Computed values

| formula | symmetry | system | method | remark | result | experiment |
|---|---|---|---|---|---|---|
| In2PSb | No. 8 | (001) plane strained biaxially by -1.5%, remaining dimensions unchanged | DFT-LDA | - | density of states within about 0.2 eV of the Fermi level 0.399 states/eV per atom; energy relative to the unstrained cell 5.214 meV/atom; mean in-plane stress, positive in tension -2.505 GPa | - |
| Be4I5Br3 | No. 1 | at a pressure of 1.5 GPa | PBE+D3(BJ) | - | calculated smallest direct gap 3.889 eV | - |
| CsSrCl3 | Cmcm | -0.75% biaxial strain in the (100) plane | DFT (PBEsol) | - | longest distance from Cl to its first shell of neighbours 2.891 Å; strain normal to the (100) plane 0.513 % | - |
| CoAuSn2 | No. 164 | - | DFT (PBEsol) | - | lowest optical phonon at the zone centre (negative if imaginary) 100.3 cm⁻¹ | - |
| TlInP2 | No. 160 | - | DFT (PBE) | - | volume 27.5 Å³ per atom | - |
| CdHgSe2 | No. 160 | - | HSEsol | - | calculated band gap 0.41 eV | - |
| BaPbTi2O6 | No. 107 | (110) in-plane biaxial strain of +2% | HSE06 hybrid DFT | doubtful: the k-points may have missed a band edge, or a crossing of bands | calculated smallest direct gap 3.761 eV | - |
| BaCu2PI | No. 107 | - | PW91 | doubtful: the gap is so narrow that the bands may be inverted | hole mass (harmonic mean over directions) 0.458 m_e | - |
| W2Mo2S3Te5 | No. 6 | (001) plane strained biaxially by -3.6%, remaining dimensions unchanged | rev-vdW-DF2 | doubtful | energy relative to the unstrained cell 40.10 meV/atom | - |
| HfZrSn2Se8 | - | sheet | DFT (PBEsol) | - | work function 5.81 eV | - |
| fluorite cadmium fluoride | No. 225 | - | WC | - | calculated band gap 2.79 eV | band gap 8.0 eV (approximate value) |
| TaWCN | No. 25 | - | DFT (PBE) | - | density of states within about 0.2 eV of the Fermi level 0.091 states/eV per atom | - |
| TiSiSe2 | Pmm2 | - | rev-vdW-DF2 | - | volume 20.2 Å³ per atom | - |
| Ge2ZrTiO6 | No. 99 | - | MACE-MPA-0 (machine-learned potential) | - | lowest optical phonon at the zone centre (negative if imaginary) -173.4 cm⁻¹ | - |
| Mg2SnSiN4 | No. 82 | - | PET-OMat-S+D3(BJ) (machine-learned potential) | - | bulk modulus 149 GPa | - |
| Ti6AlSiC4 | No. 187 | uniaxial strain ε = -1% along [11-20] | PET-OMAD-S (machine-learned potential) | - | energy relative to the unstrained cell 1.089 meV/atom; uniaxial stress, positive in tension -2.894 GPa | - |
| ZrTi3Si4 | Pm | - | optB86b-vdW | - | calculated band gap 0.00 eV | - |
| MnNbO4 | Cmmm | - | DFT (PBEsol) | not the ground state | shear modulus (Hill average) 76.32 GPa; Young's modulus (Hill average) 194.4 GPa; largest spin moment on one atom 3.544 μB; Poisson's ratio (Hill average) 0.274; longitudinal speed of sound in a polycrystal 6.810 km/s; transverse speed of sound in a polycrystal 3.801 km/s | - |
| Bi2InN3 | No. 164 | - | PET-MAD-S 1.6 (machine-learned potential) | - | volume 15.2 Å³ per atom | - |
| MgHg2PbO4 | No. 47 | at a pressure of 3 GPa | WC | doubtful | density of states within about 0.2 eV of the Fermi level 0.116 states/eV per atom | - |
| Mo3Si5C8 | No. 156 | (10-10) plane strained biaxially by +2%, remaining dimensions unchanged | PW91 | - | density of states within about 0.4 eV of the Fermi level 0.414 states/eV per atom | - |
| cinnabar-type mercury selenide | - | - | GW (G₀W₀@PBE) | - | calculated band gap 1.13 eV | HgSe (F-43m): band gap 0.0 eV (zero-gap material) |
| InGaS3 | No. 161 | - | DFT (PBE) | - | volume 20.8 Å³ per atom | - |
| GeGa2Te4 | No. 166 | (0001) plane strained biaxially by +2.4%, remaining dimensions unchanged | rev-vdW-DF2 | doubtful | energy relative to the unstrained cell 9.379 meV/atom | - |
| MgCuN | No. 216 | - | PET-OMat-S (machine-learned potential) | - | lowest optical phonon at the zone centre (negative if imaginary) 100.5 cm⁻¹ | - |
| WMoO6 | P4/mmm | - | CHGNet 0.3.0 (machine-learned potential) | without LO-TO splitting | highest zone-center phonon 1031 cm⁻¹ | - |
| ZrVCl6 | No. 225 | - | SevenNet-0 (machine-learned potential) | not the ground state | shear modulus (Hill average) 13.87 GPa; Young's modulus (Hill average) 36.21 GPa; elastic constant C11 61.95 GPa; elastic constant C12 15.56 GPa; elastic constant C44 9.70 GPa; Poisson's ratio (Hill average) 0.305 | - |
| rock salt yttrium arsenide | No. 225 | - | r2SCAN meta-GGA | - | volume 24.7 Å³ per atom | volume 24.21 Å³/atom (diffraction) |
| CdZnSe2 | No. 160 | - | DFT-LDA | - | lattice constant a 4.089 Å; lattice constant c 20.25 Å; density 5.706 g/cm³; mean distance to the nearest neighbour 2.464 Å; shortest distance from Cd to its first shell of neighbours 2.572 Å; longest distance from Cd to its first shell of neighbours 2.597 Å | - |
| wolframite-type scandium tantalate | - | (100) in-plane biaxial strain of -0.8% | DFT (PBEsol) | - | lattice constant a 4.839 Å; lattice constant b 5.626 Å; lattice constant c 5.056 Å; density 6.997 g/cm³; mean distance to the nearest neighbour 1.951 Å; shortest distance from O to its first shell of neighbours 1.895 Å | - |
| Pb3SnO4 | No. 6 | - | rev-vdW-DF2 | doubtful | hole mass (harmonic mean over directions) 1.059 m_e | - |
| Eu2Ni2Ga | No. 55 | - | PBE+U | - | largest spin moment on one atom 6.730 μB | - |